Formula & Symmetry & System & Method & Remark & Result & experiment \\
\hline
delta′-NNb & P6_3/mmc & - & DFT (PBE) & - & cell parameter a 2.983 angstrom; lattice parameter c 5.565 angstrom; crystallographic density Dx 8.282 g/cc; mean nearest-neighbour (NN) spacing 2.214 angstrom; minimum nearest-neighbour distance 2.214 angstrom & a = 2.965, c = 5.535 Å (δ', hexagonal); NNb (δ, cubic, Fm-3m): density = 8.3 g/cm³ \\
C3HfNbTa(010) surface & Imm2 & 6.7 Å film & r2SCAN meta-GGA & - & N(E) within ~0.2 eV of EF 0.261 states/eV per atom & - \\
NbP3Ta2 & P-62m & - & r2SCAN meta-GGA & - & atomic volume 15.9 Å3/atom & - \\
ordered GeS0.5Se0.25Te0.25 & Pm & ultrathin sheet, 1 layer & DFT-LDA & - & ionization energy 4.75 eV & - \\
α-GeSe & Pnma & ultrathin sheet, 1 layer & DFT-LDA & - & CBM depth below vacuum 3.61 eV & GeSe (Pnma): electron affinity = 4.27 eV (ionisation energy less the band gap) \\
ZrSSe & P-3m1 & sheet, 4 layers & rev-vdW-DF2 & - & ionization energy 6.07 eV & - \\
ordered Ge0.5Si0.5O2 & C2 & - & DFT (PBE) & doubtful: it includes the strain energy of another functional's geometry & formation energy -2.10 eV per atom & - \\
CoCuMoNi(100) surface & I-4m2 & 3.6 Å film & DFT (PBE) & - & theoretical band gap 0.00 eV & - \\
CoMoTi & Ima2 & - & r2SCAN meta-GGA & - & N(E) within ~0.2 eV of EF 0.968 states/eV per atom & - \\
N2OZr2 & P2_1/m & neutral zirconium vacancy defect (Vac_{Zr}) (4-fold site), 40-atom cell, from the pure elements & SevenNet-l3i5+D3(BJ) (machine-learned potential) & - & E_f 10.49 eV & - \\
rock-salt InN & Fm-3m & (110) surface, 21.4 Å film & PBE+D4 & - & work function φ 4.45 eV & - \\
chalcopyrite AgAlSe2(110) surface & I-42d & 10.7 Å film & PET-MAD-S 1.6 (machine-learned potential) & - & surface energy 0.43 J/m^2 & - \\
rock-salt SeSn & - & - & WC & - & atomic volume 27.1 Å3/atom & volume = 27.27 Å³/atom (diffraction) \\
ClCsI2Sn & P4/mmm & - & HSE06 hybrid DFT & doubtful: it includes the strain energy of another functional's geometry & formation energy referenced to the Pm-3m phases of CsSnI3 and CsSnCl3 2.481 meV atom⁻¹ & - \\
EuPd2Si2 & I4/mmm & (100) surface, 4.2 Å film & PW91 & - & maximum spin magnetic moment on a single atom 7.063 μB & - \\
ordered Hf0.5Ti0.5O2 & P2_1 & - & DFT (PBEsol) & - & cell parameter a 4.834 angstrom; b 4.934 angstrom; lattice parameter c 5.087 angstrom; ∠(a, c) of the conventional cell 90.09 deg & - \\